## ordered Sc0.5In0.5N (space group R-3m)
GW (G₀W₀@PBE) results
computed band gap: 3.0 eV

## hexagonal CdS, pressure: 6 GPa
GGA-PBEsol results
computed band gap: 1.3 eV
lab value: CdS (greenockite, P63mc) at ambient pressure: band gap = 2.4 eV

## rock salt PbTe (space group Fm-3m)
GFN1-xTB (tight binding) results
V/N: 30 A^3/atom
lab value: volume = 33.61 Å³/atom (298 K, diffraction)

## Mo2CoNi (space group Pmmm)
GGA-PBEsol results
remark: without LO-TO splitting
highest Γ-point phonon frequency: 255 cm-1

## CdI2-type SnSe2
PBE+D3(BJ) results
remark: doubtful: the gap is so narrow that the bands may be inverted
electron effective mass: 0.25 m_0
lab value: electron mass = 2.9 m_e (trigonal, density-of-states)

## SrGaSnH (space group P3m1), +0.8% (0001) biaxial strain
GGA-PBEsol results
θD from the mean sound velocity: 293.1 K

## NaTl-type LiCd (space group Fd-3m)
PW91 results
V/N: 19 A^3/atom

## antifluorite Rb2Se (space group Fm-3m)
DFT-LDA results
V/N: 40 A^3/atom
lab value: volume = 42.97 Å³/atom (diffraction)